DFT results

tungsten tin sulfide W4SnS10 in Cm, nanosheet, 1 layer by rev-vdW-DF2 => conduction band minimum below the vacuum level 5.61 eV
hafnium gold zinc carbide Hf4AuZnC2 in P-6m2, (11-20) face, 6.5 Å film by r2SCAN => mean nearest-neighbour (NN) spacing 2.265 Å, geometric slab thickness excluding atomic radii 4.890 Å, smallest interatomic separation 2.098 Å
Au2SrSiSe4 in I222, antimony incorporated on the selenium sublattice (Sb_Se), 25% Sb by r2SCAN => length of lattice vector a 6.869 Å, b 8.261 Å, cell length c 7.506 Å, doped-site bond distance d_avg, averaged over the 2 nearest neighbours 2.578 Å, relative change in volume per atom -2.040 %
ordered In0.375Ga0.625P0.875Sb0.125 in Pm, aluminum incorporated on the indium sublattice (Al_In) (site 2 of 3), 1 in 6 by HSE06 => computed maximum gap around the Fermi energy 0.514 eV, computed ε(lowest unoccupied) − ε(highest occupied) 0.514 eV
intermetallic Nb11W (001) surface in Immm, 14.7 Å film by PBEsol => γ_surf 2.62 J/m²
FeBaS2O8 in P-3, neutral oxygen monovacancy (V_O) (3-fold site), 36-atom cell, from the pure elements by r2SCAN+rVV10 (remark: doubtful: it includes the strain energy of another functional's geometry) => E_f 2.88 eV
rubidium magnesium manganese fluoride Rb2MgMnF6 in P4/mmm, zinc incorporated on the magnesium sublattice (Zn_Mg), 1 in 4 by PBEsol (remark: not the ground state) => net magnetic moment of the simulation cell (spin only) 20 μB, maximum spin magnetic moment on a single atom 4.320 μB
ordered AlP0.5As0.25Sb0.25 in P3m1, neutral aluminum monovacancy (V_Al) (next to 1 As and 3 Sb), 72-atom cell by OFR2 (remark: doubtful: the moment doesn't fit the electron count, so bands are partly filled on this k-mesh) => net magnetic moment of the simulation cell (spin only) 0.501 μB, maximum spin magnetic moment on a single atom 0.035 μB
yttrium tantalum platinum germanide Y2TaPt4Ge3 in C222, indium incorporated on the germanium sublattice (In_Ge) (5-fold site), 1 in 9 by HSE12s => N(E) within ~0.4 eV of E_F 0.463 states/eV per atom
ordered Ba0.0625Sr0.9375 in P4/mmm, neutral strontium monovacancy (V_Sr) (site 3 of 7), 32-atom cell by optB88-vdW => N(E) within ~0.4 eV of E_F 1.436 states/eV per atom
BiCaS2Br (010) surface in C2/m, 8.0 Å film by HSE06 => IP 6.34 eV
strontium platinum antimonide SrPt5Sb in P-1, neutral strontium monovacancy (V_Sr) (18-fold site), 42-atom cell by v2-sregTM => N(E) within ~0.4 eV of E_F 0.624 states/eV per atom
chromium zirconium sulfide Cr2ZrS4, slab cut parallel to the (001) plane, about 11 Å thick (on the ordered crystal's own axes), with O for the outermost S by PBEsol+SOC => electron work function 5.20 eV
intermetallic ScPd2Cu (100) surface in I4/mmm, 8.0 Å film by MACE-MPA-0 (machine-learned potential) => γ_surf 1.44 J/m²
scheelite-type CaMoO4 in I41/a, Se substituting for O, 1 in 16 by DD-RSH-CAM => computed maximum gap around the Fermi energy 4.425 eV, computed ε(lowest unoccupied) − ε(highest occupied) 4.425 eV; vs observed: undoped CaMoO4 (I41/a): band gap = 3.87 eV (powder, optical band gap)
Mg3Cd2HgTe6 in Cm, neutral Te vacancy (site 5 of 6), 36-atom cell by HSE06 => computed maximum gap around the Fermi energy 2.077 eV, computed ε(lowest unoccupied) − ε(highest occupied) 2.077 eV
intermetallic La2Ni2Ga in P4/mbm, gold incorporated on the nickel sublattice (Au_Ni), 1 in 12 by vdW-DF-C09 (remark: doubtful: it includes the strain energy of another functional's geometry) => substitution energy E_sub -0.47 eV
La2MnCo3As4 in P-4m2, Ge substituting for As (site 2 of 3), 1 in 16 by r2SCAN+rVV10 (remark: not the ground state) => net magnetic moment of the simulation cell (spin only) 21.32 μB
TiNb3C2N2 in I4/mmm, Mo substituting for Nb (next to 2 C and 4 N), 1 in 12 by r2SCAN => substitution energy E_sub 1.82 eV
Cs2CaCd2S4 in C2/m by MS1 => hole conductivity effective mass (directional harmonic mean) 0.995 m_e
barium palladium oxide BaPdO3 in C2/m, (010) face, 11.3 Å film by PBEsol => IP 4.83 eV
rubidium manganese bromide Rb2MnBr4 in I4/mmm, sulfur incorporated on the bromine sublattice (S_Br) (next to 1 Mn), 1 in 16 by r2SCAN+rVV10 => computed maximum gap around the Fermi energy 1.743 eV, computed ε(lowest unoccupied) − ε(highest occupied) 0.668 eV
Zr3Ir2NiZnAl2 in Amm2, (010) surface, 12.2 Å film by r2SCAN => computed E_g 0.00 eV
LaNi6Cu6 in C2/m, Co substituting for Ni (12-fold site), 1 in 12 by AM05 (remark: doubtful) => net magnetic moment of the simulation cell (spin only) 1.772 μB